How well do first-principles methods describe LaIrGe3 (I4mm)?

### Lattice constant a
| source | value | notes |
|---|---|---|
| DFT-PBE | 4.474 Å | calculated |
| DFT (r2SCAN) | 4.449 Å | calculated |
| DFT-PBEsol | 4.412 Å | calculated |
| lab | 4.434 Å | single crystal, 300 K, single-crystal X-ray diffraction |

### Debye temperature
| source | value | notes |
|---|---|---|
| DFT (r2SCAN) | 301 K | calculated |
| lab | 250 K | BaNiSn3-type tetragonal, powder, calorimetric, heat capacity |

### Band gap
| source | value | notes |
|---|---|---|
| WC | 0.00 eV | calculated |
| DFT (r2SCAN) | 0.00 eV | calculated |
| DFT-PBEsol | 0.00 eV | calculated |
| N12 | 0.00 eV | calculated |
| r2SCAN+rVV10 | 0.00 eV | calculated |
| DFT-PBE | 0.00 eV | calculated |
| optB88-vdW | 0.00 eV | calculated |
| revPBE | 0.00 eV | calculated |
| mBEEF | 0.00 eV | calculated |
| hybrid DFT (HSE06) | 0.00 eV | calculated |
| rev-vdW-DF2 | 0.00 eV | calculated |
| LDA (VWN) | 0.00 eV | calculated |
| DFT (LDA) | 0.00 eV | calculated |
| PBE+rVV10L | 0.00 eV | calculated |
| lab | 0 eV | a metal, no gap |

### Lattice constant c
| source | value | notes |
|---|---|---|
| DFT (r2SCAN) | 10.1 Å | calculated |
| DFT-PBEsol | 10.05 Å | calculated |
| DFT-PBE | 10.17 Å | calculated |
| lab | 10.064 Å | single crystal, 300 K, single-crystal X-ray diffraction |